* K2(SH)I (P2_1/m, #11): r²SCAN+rVV10 shear modulus of elasticity 7 GPa, Young modulus 19 GPa
* KRh4Ge6 (I-42m, #121): r2SCAN meta-GGA shear modulus of elasticity 57 GPa, Young modulus 149 GPa
* α-Fe2SiO4: r²SCAN+rVV10 shear modulus of elasticity 50 GPa, Young modulus 134 GPa [experiment: shear modulus = 51 GPa (300 K), Young's modulus = 141 GPa (296 K, from the bulk modulus and Poisson's ratio measured by Chung)]
* PrAg2Zn3 (P6/mmm, #191): r2SCAN meta-GGA shear modulus of elasticity 39 GPa, Young modulus 102 GPa
* SrAg2GeSe4 (I222, #23): r²SCAN+rVV10 shear modulus of elasticity 16 GPa, Young modulus 43 GPa
* P4O7S (P-1, #2): r²SCAN+rVV10 shear modulus of elasticity 7 GPa, Young modulus 19 GPa
* β-Zn3(PO4)2: r2SCAN meta-GGA shear modulus of elasticity 34 GPa, Young modulus 89 GPa
* Zr4O (R-3): r2SCAN meta-GGA shear modulus of elasticity 60 GPa, Young modulus 156 GPa
* Sr2MgSb2 (Cmc21): r²SCAN+rVV10 shear modulus of elasticity 21 GPa, Young modulus 53 GPa
* SrNi4As2 (P4_2/mnm, #136): r2SCAN meta-GGA shear modulus of elasticity 59 GPa, Young modulus 153 GPa
* In4GeSb2Te (I-42m, #121): r2SCAN meta-GGA shear modulus of elasticity 21 GPa, Young modulus 55 GPa
* Sb2Te2S (R-3m, #166): r²SCAN+rVV10 shear modulus of elasticity 20 GPa, Young modulus 49 GPa
* HgCd3Te4 (P-4m2, #115): DFT (PBEsol) shear modulus of elasticity 14 GPa, Young modulus 38 GPa
* DyVO3 (Pnma): r2SCAN meta-GGA shear modulus of elasticity 93 GPa, Young modulus 242 GPa
* chalcopyrite-type ZnSiP2: r2SCAN meta-GGA shear modulus of elasticity 60 GPa, Young modulus 148 GPa
* Ca3Ni4Mn(SO4)8 (C2/m, #12): r²SCAN+U shear modulus of elasticity 42 GPa, Young modulus 105 GPa
* Pd5Se (C2/m, #12): r2SCAN meta-GGA shear modulus of elasticity 37 GPa, Young modulus 102 GPa
* ScPdGe (P-62m): r2SCAN meta-GGA shear modulus of elasticity 61 GPa, Young modulus 159 GPa
* Al35ZrN36 (P3m1, #156): r2SCAN meta-GGA shear modulus of elasticity 118 GPa, Young modulus 297 GPa
* In11TiW12O48 (Cmmm, #65): r²SCAN+U shear modulus of elasticity 92 GPa, Young modulus 241 GPa
* MgPtZn (Cmcm, #63): r2SCAN meta-GGA shear modulus of elasticity 40 GPa, Young modulus 106 GPa
* MgTi3N4 (Cmmm, #65): r2SCAN meta-GGA shear modulus of elasticity 200 GPa, Young modulus 478 GPa
* Zn2SnGeN4 (Pc, #7): r2SCAN meta-GGA shear modulus of elasticity 84 GPa, Young modulus 216 GPa
* CdZnSi2P4 (I-4, #82): r2SCAN meta-GGA shear modulus of elasticity 50 GPa, Young modulus 126 GPa